Simulation summary

With DFT-r2SCAN, we obtain for LiAlC (P42/mmc) (no spin) an E_f of -0.02 eV/atom.

Calculations on Bi14Mg3Ni5As2O48 (Cmmm) with r2SCAN+U yield a modulus of rigidity (G) of 71 GPa and a Young's modulus of elasticity of 185 GPa.

With DFT-HSE06, we obtain for AlTi4Ge2AsO16 (Pmma) a calculated band gap Eg of 2.91 eV.

Calculations on NaHfW3Si8N16 (P-6m2) with DFT-r2SCAN yield a modulus of rigidity (G) of 56 GPa and a Young's modulus of elasticity of 142 GPa.

Calculations on the (10-14) surface of CsNdTe2 (R-3m) with r2SCAN+rVV10 (remark: 4f levels left out) yield a semilocal IP of 4.49 eV and an EA (semi-local DFT) of 3.05 eV.

Calculations on KBa3Sr4Ir4Ta4O24 (P-3m1) with DFT-r2SCAN (remark: the magnetic order is undecided) yield a net magnetic moment μ of 0.03 μB per atom.

With DFT-r2SCAN, we obtain for RaSmCdPSe2 (Cmcm) a ρ of 6.48 g cm⁻³ and a formation energy with respect to competing phases of 16 meV atom⁻¹.

Calculations on Ba2BiInS5 (Cmc21) with r2SCAN+rVV10 yield a net magnetic moment μ of 0.00 μB per atom.

Calculations on Cu3Ti2Nb2O12(1 0 0) surface (Pn-3) with r2SCAN+U (remark: may be polar) yield a surface energy γ of 1.24 J/m2.

With r2SCAN+rVV10, we obtain for the (21-30) surface of La3WO6Cl3 (P63/m) a surface energy γ of 0.79 J/m2.

With DFT-r2SCAN, we obtain for MnAl6 (Cmcm) a cell volume per atom of 15.2 Å³/atom.

With DFT-r2SCAN, we obtain for WNiP (P-62m) a net magnetic moment μ of 0.00 μB per atom.

Calculations on Mg4CoIr6P6 (Im-3m) with DFT-r2SCAN yield a modulus of rigidity (G) of 66 GPa and a Young's modulus of elasticity of 172 GPa.

Calculations on Hf3TaPb2B6 (P3m1) with DFT-r2SCAN yield a calculated band gap Eg of 0.00 eV.

Calculations on LaB3N4 (P-62c) with the study of doping limits (r2SCAN, against HSE06's band edges) yield an E_pin(p-type) − E_VBM of 0.88 eV, a CBM energy minus n-type Fermi-level pinning energy of -0.08 eV and a larger of the n-type and p-type doping limits of 0.88 eV.

Calculations on Sr4As2Te (I-42d) with r2SCAN+rVV10 yield a ρ of 4.73 g cm⁻³, a formation energy with respect to competing phases of -25 meV atom⁻¹ and a cohesive energy of 3.91 eV/atom.

With DFT-r2SCAN, we obtain for Ra3Hf8N12 (P321) an E_f of -1.63 eV/atom.

Calculations on NdAl3C3 (P63/mmc) with DFT-r2SCAN yield a bulk modulus K of 159 GPa.

With DFT-PBEsol, we obtain for TaRu3 (Pm-3m) a calculated band gap Eg of 0.00 eV.

Calculations on MgZnTe2 (I-42d) with DD-r2SCANH with spin-orbit coupling yield a calculated band gap Eg of 2.95 eV.

Calculations on Ba3SrGe2(0 1 1) surface (Pmc21) with DFT-r2SCAN (remark: may be polar) yield a surface energy γ of 0.58 J/m2.

Calculations on Sr2Sc2O5(1 1 1) surface (C2/m) with DFT-r2SCAN (remark: perhaps lowered by a distortion) yield a surface energy γ of 0.89 J/m2.

Calculations on MgNiSiO4 (Imma) with r2SCAN+U, Reuss's bound at 300 K yield a Reuss-averaged bulk modulus at room temperature from r2SCAN with a Hubbard U correction of 199.3 GPa.

Calculations on BaPtAl (P-6m2) with DFT-r2SCAN yield a net magnetic moment μ of 0.00 μB per atom.

With DFT-r2SCAN, we obtain for Ba3Ca3IrGa2(11-20) surface (P-62m) a surface energy γ of 0.45 J/m2.

With r2SCAN+rVV10, we obtain for the (010) surface of LiMgGaO3 (Cmc21) (atoms: as cut) a semilocal IP of 5.79 eV and an EA (semi-local DFT) of 2.35 eV.

Calculations on Ni2SbAs (Pmmn) with DFT-r2SCAN yield a modulus of rigidity (G) of 56 GPa and a Young's modulus of elasticity of 149 GPa.

In the lab, GaAlO3 (alloy, R-3c) shows a band gap of 6.45 eV (film, XPS energy-loss onset). Calculations on β-GaAlO3 with DFT-HSE06 yield a calculated minimum direct energy gap of 5.22 eV and a ρ of 4.88 g cm⁻³.

With DFT-r2SCAN, we obtain for Th2As3S(0 0 1) surface (P21/m) (remark: on (001), O next to Th, H to As) an E_ads(dissociated H2O, adjacent fragments, r2SCAN) of -0.77 eV.

Calculations on Ra3Mo2O9(01-12) surface (R-3c) (against: GaAs) with HSE06, as a correction to r2SCAN+U yield a HSE06-calculated ionization energy (IE) of 6.71 eV and an electron affinity (EA) from the HSE06 hybrid functional of 2.51 eV.

With DFT-r2SCAN, we obtain for Sc2Hf4Re9Al3 (R-3m) a ρ of 13.96 g cm⁻³, a formation energy with respect to competing phases of 9 meV atom⁻¹, a cohesive energy of 6.73 eV/atom and an electronic density of states at the Fermi level N(EF) of 0.41 per eV per atom.

Calculations on UOTe (P4/nmm) with r2SCAN+rVV10 yield a modulus of rigidity (G) of 55 GPa and a Young's modulus of elasticity of 137 GPa.